{"formula": "tetragonal ZnP2", "xc": "HSE06", "computed energy gap [eV]": 2.13, "experiment": "band gap = 2.14 eV (300 K, indirect absorption edge)"}
{"formula": "Lu2Te3", "sg": "R-3m", "xc": "r²SCAN", "density [g/cm3]": 7.12, "formation energy with respect to competing phases [meV atom⁻¹]": 70, "E_coh per atom [eV/atom]": 4.58, "experiment": "Lu2Te3 (Fddd): density = 7.8 g/cm³"}
{"formula": "BeSi2B2", "sg": "P63mc", "xc": "r²SCAN", "shear modulus μ [GPa]": 158, "modulus of elasticity in tension [GPa]": 353}
{"formula": "Hf2ScNaS6", "sg": "#162", "xc": "r²SCAN", "density [g/cm3]": 4.23, "formation energy with respect to competing phases [meV atom⁻¹]": 2, "E_coh per atom [eV/atom]": 5.45}
{"formula": "ZnMo2Si2 (2 2 1) surface", "sg": "#127", "xc": "r²SCAN", "surface formation energy [J/m²]": 1.89}
{"formula": "MgIrZn", "sg": "Imma", "case": "neutral Mg vacancy", "xc": "r²SCAN", "change in total supercell magnetisation on introducing a vacancy [Bohr magnetons]": 0.17}
{"formula": "Mn8Ca7BTe8O48", "sg": "#1", "xc": "r2SCAN+U", "shear modulus μ [GPa]": 54, "modulus of elasticity in tension [GPa]": 138}
{"formula": "GaZn4Ba4Li4K3F24", "sg": "#160", "xc": "HSE06", "computed energy gap [eV]": 6.54}
{"formula": "Cu4ScP2", "sg": "#136", "xc": "r²SCAN", "density [g/cm3]": 6.47, "formation energy with respect to competing phases [meV atom⁻¹]": 8, "E_coh per atom [eV/atom]": 4.31, "DOS(E_F) [per eV per atom]": 0.24}
{"formula": "Sn2Hf3O8 (0 1 0) surface", "sg": "#7", "xc": "r²SCAN", "surface formation energy [J/m²]": 1.29}
{"formula": "Sn5Nb16C12 (0001) surface", "sg": "#194", "xc": "r2SCAN+rVV10", "work function Φ [eV]": 5.18}
{"formula": "BiSn", "sg": "#160", "xc": "r2SCAN+rVV10", "barrier height for layer gliding [meV/Å^2]": 2.19, "interlayer slip barrier (harder-to-shear interface if there are two) [meV/Å^2]": 2.19}